Calculated properties

bismuth(III) sulfide (#56), (001) in-plane biaxial strain of +1.6%; PBEsol (remark: doubtful); average electron effective mass 0.57 m_0; vs measured: Bi2S3 (Pnma): electron mass 0.76 m_e (polycrystal, 3.4e+19 carriers per cm³, 295 K)
Li2MgSiS2Te2 (C2); r2SCAN; elastic Debye temperature θ_D 255.8 K
CdZn2STe2 (#21), under biaxial strain of +2% in the (001) plane, other dimensions fixed; HSE12; computed E_g 0.9 eV
CsBiSSe (R3m); PET-OMat-S (machine-learned potential); lowest zone-centre optic mode frequency (negative when imaginary) 38.84 cm-1
La2NSeF (C2/m); PET-MAD-S 1.6 (machine-learned potential); volume 22 A^3/atom
NiCuSn (I4mm), at 8 GPa; PBEsol; average DOS within approximately ±0.2 eV of the Fermi level 0.372 states/eV per atom; Fermi velocity averaged over the Fermi surface 7.292 10⁵ m/s
carbon diselenide (#205); TPSS (remark: doubtful: it includes the strain energy of another functional's geometry); relative energy E_rel (reference: Cmce structure) 844.8 meV/atom
calcium cobalt copper oxide (Ca2Co2CuO5) (#38); HSE06 (remark: doubtful: the cells may be in different spin or electronic states, so their differences needn't come from the stated change); magnetic moment 0.3 Bohr magnetons per atom
potassium tantalum niobium oxide (K2TaNbO6) (#44); PBEsol; average electron effective mass 0.42 m_0
RuCoPbO6 (P312); PBEsol+DMFT; largest long-lived d-shell local moment in the paramagnetic state 1.197 μB; largest instantaneous d-shell magnetic moment 1.999 μB
Heusler NbCo2Al (Fm-3m); PBEsol+DMFT; largest long-lived d-shell local moment in the paramagnetic state 0.571 μB; largest instantaneous d-shell magnetic moment 1.709 μB; quasiparticle mass enhancement factor m*/m_b 2.068
CdZn5Se4Te2 (#157), (0001) in-plane biaxial strain of +0.8%; HSE06; computed smallest valence-to-conduction band gap at the same k-point 1.876 eV; elastic strain energy 0.925 meV/atom; avg. in-plane stress (+ = tension) 0.872 GPa
hafnium manganese rhodium germanide (HfMnRhGe) (#216); BLYP (remark: doubtful: differences from other cells or methods may come from unequal k-meshes, smearings or other settings); bulk elastic modulus 164 GPa
ZrGeSiN4 (#74); MACE-MPA-0 (machine-learned potential); formation enthalpy -0.6 eV per atom
MgAgAlSe3 (Cm), -1% uniaxial strain along [010]; HSE06; average electron effective mass 0.18 m_0
ZrPt8 intermetallic (#139); vdW-DF-cx; computed E_g 0.0 eV
magnesium tin sulfide (Mg2SnS4) (#121); r2SCAN; bulk elastic modulus 31 GPa
Hf4Zn2Cd5 intermetallic (#10); SevenNet-l3i5 (machine-learned potential); lowest zone-centre optic mode frequency (negative when imaginary) 39.75 cm-1
CoAg2Cu2 intermetallic (#139); PET-OMat-S (machine-learned potential); volume 14 A^3/atom
CoSb2-type iridium pernitride, under biaxial strain of -2.25% in the (100) plane, other dimensions fixed; HSEsol; computed E_g 1.1 eV
BiSBr (Pnma), on the lattice of BiSI; LDA (remark: doubtful); directionally averaged hole effective mass (harmonic mean) 1.194 m_0
ilmenite CdSnO3 (R-3), +2.4% uniaxial strain along [1-100]; M08-SO; computed smallest valence-to-conduction band gap at the same k-point 5.568 eV; vs measured: unstrained CdSnO3 (ilmenite, R-3): band gap 3.07 eV
InAsS4 (#82); LDA; formation enthalpy -0.3 eV per atom
C5H10N2Te2 (#15); r²SCAN+D3(BJ); volume 11 A^3/atom